r2SCAN-L predicts that tetragonal CuWTi₂ (P4/mmm) has a volume of 15.3 Å³ per atom.
rev-vdW-DF2 gives gallium(III) nitride a volume of 11.6 Å³ per atom. In the lab, it shows a volume of 11.52 Å³/atom (diffraction).
r²SCAN predicts that hcp gold (-0.5% uniaxial strain along [11-20]) (remark: without LO-TO splitting) has a highest zone-center phonon of 134 cm⁻¹.
MACE-MPA-0+D3(BJ) (machine-learned potential) predicts that trigonal YAsO₂S (P3m1) has a lowest optical phonon at the zone centre (negative if imaginary) of -97.94 cm⁻¹.